Simulation summary

- BaAg₄Sb₂ (R3̄m, #166): r2SCAN average volume per atom 24.9 Å³ per atom
- rock-salt CsBr (Fm3̄m, #225): PBEsol average volume per atom 46.4 Å³ per atom
- SnPbTe2 (P4/mmm): r2SCAN+rVV10 average volume per atom 33.0 Å³ per atom
- In₂Ga₂S₅Se (C2, #5), -3% [100] uniaxial strain: PBEsol average volume per atom 20.3 Å³ per atom
- CsPdBr₃ (C2/m, #12): r2SCAN average volume per atom 37.5 Å³ per atom
- HfZrCoNi (Amm2): HSE12s average volume per atom 16.0 Å³ per atom
- CuAg₂C₃N₃S₃ (Cm, #8): PET-OMAD-S (machine-learned potential) average volume per atom 19.8 Å³ per atom
- CoCuPt8 (Cmmm): PBEsol average volume per atom 14.3 Å³ per atom
- FePt₂ (Immm, #71): PBEsol average volume per atom 14.0 Å³ per atom
- CoPt₅Cu₆ (P6̄2m, #189): MACE-MPA-0 (machine-learned potential) average volume per atom 13.6 Å³ per atom
- HfRhP (P-62m): MACE-MPA-0 (machine-learned potential) average volume per atom 15.2 Å³ per atom
- Nb₃WO₈ (Pm3̄m, #221), +0.8% [111] uniaxial strain: r2SCAN average volume per atom 10.1 Å³ per atom
- Ca₃NbVO₈ (Cm, #8): r2SCAN average volume per atom 13.9 Å³ per atom
- PdF₃ (R3̄c, #167): HSE12s (remark: doubtful: it relaxed to a cell whose proportions differ from the given one's by over 8%) average volume per atom 15.1 Å³ per atom [measured: volume 12.78 Å³/atom (diffraction)]
- HfAuGa (F-43m), +2% biaxial strain in the (001) plane: PBEsol average volume per atom 20.2 Å³ per atom
- Ca₂CuO₃ (Immm, #71), +1.5% [001] uniaxial strain: r2SCAN average volume per atom 12.5 Å³ per atom [measured: unstrained Ca2CuO3 (Immm): volume 12.56 Å³/atom (diffraction)]
- Ba2AlTaO6 (P4/mmm): r2SCAN average volume per atom 12.9 Å³ per atom
- V₂TiO₅ (Cmcm, #63): PET-OMat-S (machine-learned potential) average volume per atom 11.9 Å³ per atom
- Mg₂Bi₂O₇ (C2/m, #12): SCAN+rVV10 average volume per atom 14.5 Å³ per atom
- CsRb2NbSe3Te (Cm), +2% uniaxial strain along [010]: r2SCAN average volume per atom 40.3 Å³ per atom
- K₂PdS₃ (C2/m, #12): optPBE-vdW average volume per atom 24.0 Å³ per atom
- Al₇As₃Sb₄ (R3m, #160): PET-MAD-S 1.6+D3(BJ) (machine-learned potential) average volume per atom 26.2 Å³ per atom
- hexagonal Li₃P: PBEsol average volume per atom 14.3 Å³ per atom [measured: volume 14.63 Å³/atom (167 K, diffraction)]
- Li₂LuO₆I (R3̄, #148), P = 8 GPa: revTPSS average volume per atom 10.4 Å³ per atom